First-principles data

At the GGA-PBE level, Mn3 Sn3 Tm2 Zn3 [Amm2] shows a formation energy of -0.08 eV/atom.
At the SevenNet-l3i5 (machine-learned potential) level, SiSn [P63mc] shows a volume of 28.2 Å³/atom.
At the PET-OMat-S (machine-learned potential) level, Ti3 Zn5 [P4/mmm] shows a lowest optical phonon at the zone centre (negative if imaginary) of 74.58 cm⁻¹.
According to GGA-PBEsol, vacancy-ordered double perovskite Cs2SnCl6 [Fm-3m] (+2.4% uniaxial strain along [001]) has a static dielectric constant of 6.2.
According to HSE06@PBE, Se1 Te3 W2 [P3m1] (-3% strain applied along the [1-100] axis) has a calculated band gap of 1.14 eV.
At the GGA-PBEsol level, NaNbO3 (sodium metaniobate) [Amm2] shows a volume of 12.4 Å³/atom. When NaNbO3 (Pbcm) is measured, the volume is 11.88 Å³/atom (diffraction).
According to GGA-PBE, Li2 Nb1 S6 Ta1 [R3] (under biaxial strain of -2% in the (0001) plane) has a volume of 19.0 Å³/atom.
At the r²SCAN level, Pb2ZrTiO6 (lead zirconate titanate 50/50) [Pmm2] (relaxed from a Pmm2 structure) shows a calculated smallest direct gap of 2.725 eV.
According to GGA-PBEsol, Ge1 Hf3 O8 [Pmmm] has a formation energy of -2.96 eV/atom.
At the GGA-PBE level, rutile-type tungsten(IV) oxide (remark: without LO-TO splitting) shows a highest zone-center phonon frequency of 696 cm-1.
At the r²SCAN level, Mg4ZnCdO6 [Pm] (+1% biaxial strain in the (001) plane) shows a volume of 10.2 Å³/atom.
At the revPBE level, La1 O8 Si2 Ta1 [I-4m2] shows a formation energy of -2.79 eV/atom.
According to LDA, Li2 Mg1 O8 P2 Pb1 [P-3] has a mean electron effective mass of 0.72 m_e.
At the r²SCAN level, O14 P4 Pb1 V2 [P-1] shows a largest spin moment on one atom of 1.890 μB.
At the GGA-PBE level, eta-carbide Mo3Co3C shows a volume of 12.0 Å³/atom.
At the SevenNet-l3i5 (machine-learned potential) level, rocksalt titanium(III) nitride [Fm-3m] (+2% strain applied along the [001] axis) (remark: without LO-TO splitting) shows a highest zone-center phonon frequency of 497 cm-1.
At the PW91 level, HfNbAlC [P-6m2] (remark: doubtful: it includes the strain energy of another functional's geometry) shows an energy relative to the P-3m1 order with 0% unlike pairs of -17.25 meV/atom.
At the GGA-PBE level, C1 O8 Si1 Sn2 [C2] (+3% biaxial strain parallel to (100), zero out-of-plane strain) shows an energy relative to the unstrained cell of 3.178 meV/atom and a mean in-plane stress, positive in tension of 1.520 GPa.
According to WC, Ru2GeSi [Pmc21] (remark: doubtful: it includes the strain energy of another functional's geometry) has a formation energy of -0.37 eV/atom.
At the RPBE+U level, spinel cobalt rhodium oxide shows a largest spin moment on one atom of 2.740 μB. As measured, it has an ordered moment of 3.11 μB (cubic spinel, for Co, 4 K, neutron powder diffraction).
At the GGA-PBE level, Cd1 S1 Te3 Zn3 [Pmm2] shows a mean electron effective mass of 0.08 m_e.
According to MACE-MPA-0 (machine-learned potential), Hf1 O6 Pb2 Ti1 [Amm2] has a bulk modulus of 114 GPa.
According to GW (G0W0@LDA), BaMg2Bi2 [P-3m1] (-1.2% uniaxial strain along [0001]) has a calculated band gap of 1.03 eV.
At the EAM (force field) level, Ag1 Fe1 [P4/mmm] (fixed FePt cell) shows a lowest optical phonon at the zone centre (negative if imaginary) of 194.8 cm⁻¹.